GGA-PBE predicts that L12 MnZn3 (no spin) has a volume per atom of 13.1 Å^3/atom. Measurements on MnZn3 (Pm-3m) find a volume of 14.38 Å³/atom (diffraction).
r²SCAN gives ReFe3Ge8 (C222) a density of states within about 0.4 eV of the Fermi energy of 0.353 states/eV per atom, a spin polarization near the Fermi level of -12.16 % and a largest local magnetic moment (spin contribution) of 2.055 Bohr magnetons.
GGA-PBE gives Mn2SbPb (P-6m2) (-1% biaxial strain in the (0001) plane) a lattice parameter a of 4.094 Å, a c-axis lattice parameter of 5.802 Å, a crystal density of 8.652 g cm⁻³, a mean nearest-neighbor separation of 2.763 Å, a minimum distance from Pb to its nearest neighbors of 2.795 Å and a distance from lead to the furthest atom in its first coordination sphere of 2.795 Å.
SevenNet-0 (machine-learned potential) gives Fe (I4/mmm) (+0.8% uniaxial strain along [100]) a volume per atom of 10.7 Å^3/atom. Measurements on unstrained Fe (Im-3m) find a volume of 11.78 Å³/atom (298 K, diffraction).
GGA-PBE predicts that Ti2SiGe (P2/m) has a volume per atom of 15.6 Å^3/atom.
GGA-PBEsol gives BaSr2O3 (P-3m1) (-1% uniaxial strain along [0001]) a strain energy per atom of 0.750 meV atom⁻¹ and a uniaxial stress (tension positive) of -1.192 GPa.
PBE+D3(BJ) gives ScCl3 (R-3) (remark: doubtful) a hole effective mass (harmonic mean over directions) of 1.704 m_e.
r2SCAN+D3(BJ)-ATM predicts that tetragonal LaNbO4 (at 3 GPa) has a volume per atom of 13.7 Å^3/atom. When LaNbO4 (C2/c) at ambient pressure is measured, the volume is 13.85 Å³/atom (diffraction).
GGA-PBE predicts that Ti3NiSi4 (Pmm2) (at 16 GPa) has a density of states within about 0.2 eV of the Fermi energy of 0.632 states/eV per atom.
MACE-MPA-0 (machine-learned potential) gives In2Ga2SbBi3 (Pm) (-1.2% biaxial strain in the (001) plane) a strain energy per atom of 0.713 meV atom⁻¹ and a mean biaxial stress (tension positive) of -0.316 GPa.
LDA gives PbFe2SnO6 (P4/mmm) a density of states within about 0.2 eV of the Fermi energy of 0.388 states/eV per atom, a spin polarization near the Fermi level of 3.60 % and a largest local magnetic moment (spin contribution) of 2.848 Bohr magnetons.
GGA-PBEsol gives Sr2ZrTiO6 (I4/m) a low-frequency dielectric constant of 73.9.
r²SCAN predicts that NbTeF2 (P4/mmm) has a density of states within about 0.2 eV of the Fermi energy of 0.589 states/eV per atom and a mean Fermi speed of 4.492 10⁵ m/s.
GGA-PBEsol predicts that ZnS (P6422) has a crystal density of 4.660 g cm⁻³, a mean nearest-neighbor separation of 2.356 Å, a lattice parameter a of 3.743 Å, a c-axis lattice parameter of 8.586 Å and a minimum Zn–neighbor distance d_min of 2.356 Å. In experiments on ZnS (phase not stated), the density is 4.04 g/cm³.
GW (G₀W₀@PBE) predicts that ordered Hf0.5Ti0.5O2 (I-4m2) has a calculated smallest valence-to-conduction band gap at the same k-point of 4.148 eV.
GGA-PBE predicts that fcc Ir (Fm-3m) has a volume per atom of 14.5 Å^3/atom. In the lab, it shows a volume of 14.15 Å³/atom (diffraction).
LDA predicts that δ-WN (P-6m2) (+1.6% uniaxial strain along [1-100]) (remark: without LO-TO splitting) has a highest-frequency Γ mode without LO–TO splitting of 502 cm-1.
GGA-PBE predicts that GaAlO3 (Cm) (+0.8% biaxial strain in the (001) plane) has a calculated smallest valence-to-conduction band gap at the same k-point of 2.990 eV. Experimentally, GaAlO3 (alloy, R-3c) has a band gap of 6.45 eV (film, XPS energy-loss onset).
r²SCAN predicts that HgZn3S2Se2 (Cm) has a ΔE_f of -0.71 eV atom⁻¹.
PET-OMAD-S (machine-learned potential) predicts that In2GaP3 (Cm) has a volume per atom of 23.6 Å^3/atom.
r²SCAN gives LuYOsMg (F-43m) a ΔE_f of -0.19 eV atom⁻¹.
GGA-PBE predicts that PtCuSn2 (P-3m1) (+1.6% biaxial strain in the (0001) plane, other dimensions held) has a calculated bandgap of 0.00 eV.
bond-order (force field) predicts that zinc-blende GaAs (F-43m) (-1.5% biaxial strain in the (001) plane) has a volume per atom of 22.3 Å^3/atom. When unstrained GaAs (F-43m) is measured, the volume is 22.59 Å³/atom (diffraction).
PBE0 predicts that zinc-blende GaP (F-43m) has a calculated bandgap of 2.99 eV. As measured, it has a band gap of 2.3 eV (p-type).
GFN1-xTB (tight binding) gives GeSi9 (I-4m2) an elastic stiffness coefficient c13 of 61.35 GPa, an elastic stiffness coefficient c33 of 125.8 GPa and an elastic stiffness coefficient c44 of 55.60 GPa.
GGA-PBE gives MnGa4 (Im-3m) (-2% uniaxial strain along [110]) (remark: doubtful) a density of states within about 0.4 eV of the Fermi energy of 0.353 states/eV per atom.
GGA-PBEsol gives ordered In0.4Ga0.6Sb (I-4m2) (+1.6% biaxial strain in the (001) plane) (remark: doubtful) a strain energy per atom of 2.776 meV atom⁻¹.
GGA-PBE gives GaAlN2 (P3m1) a lowest optical phonon frequency at Γ (imaginary shown as negative) of 88.53 cm-1, an orientationally averaged electronic relative permittivity ε_r,∞ of 5.209, a direction-averaged n(0) of 2.282 and a refractive index difference n_e − n_o of 0.037. In the lab, Al0.5Ga0.5N (alloy, P63mc) shows an electronic permittivity of 4.4 (film, in the basal plane, infrared ellipsometry).
GGA-PBEsol gives BeZnSe2 (P3m1) a calculated smallest valence-to-conduction band gap at the same k-point of 2.003 eV.
GGA-PBEsol gives Co2Ni3Cu3 (P4mm) (+1% biaxial strain in the (110) plane) a lattice strain perpendicular to the (110) planes of -1.360 %.
rVV10 predicts that BiTeCl (P63mc) (+1.5% uniaxial strain along [0001]) has an effective mass of electrons of 0.19 m_e. As measured, BiTeCl (P63mc) has an electron mass of 0.191 m_e (doped, in the basal plane, Shubnikov-de Haas oscillations).
PET-MAD-S 1.6+D3(BJ) (machine-learned potential) predicts that InSc2N3 (Immm) (on the lattice of YSc2N3) has a modulus of rigidity (Hill average) of 109.8 GPa and a VRH Young's modulus of 268.5 GPa.